{"compound": "Ca2GeO4", "space_group": "Fd-3m", "method": "r²SCAN", "mean atomic volume [Å³/atom]": 12.9, "experimental value": "Ca2GeO4 (Pnma): volume = 14.46 Å³/atom (295 K, diffraction)"}
{"compound": "Hf6Nb30C36O", "space_group": "P-4m2", "system": "NSP calculation", "method": "r²SCAN", "mean atomic volume [Å³/atom]": 11.4}
{"compound": "TlHg4Se5", "space_group": "R3m", "method": "r²SCAN", "mean atomic volume [Å³/atom]": 30.8}
{"compound": "GaMoO3", "space_group": "P2_1/m", "method": "r2SCAN+U+rVV10", "mean atomic volume [Å³/atom]": 12.5}
{"compound": "Be15GaSi16As32", "space_group": "I-4", "method": "r2SCANh", "mean atomic volume [Å³/atom]": 19.0}
{"compound": "FeTiO3", "space_group": "P-1", "method": "r2SCAN+U", "mean atomic volume [Å³/atom]": 10.6, "experimental value": "FeTiO3 (R-3): volume = 10.53 Å³/atom (diffraction)"}
{"compound": "CuSbTe", "space_group": "Pnma", "method": "r²SCAN", "mean atomic volume [Å³/atom]": 28.4}
{"compound": "Sr5Mn5O13", "space_group": "P4/m", "method": "r²SCAN", "mean atomic volume [Å³/atom]": 12.2, "experimental value": "volume = 12.29 Å³/atom (293 K, diffraction)"}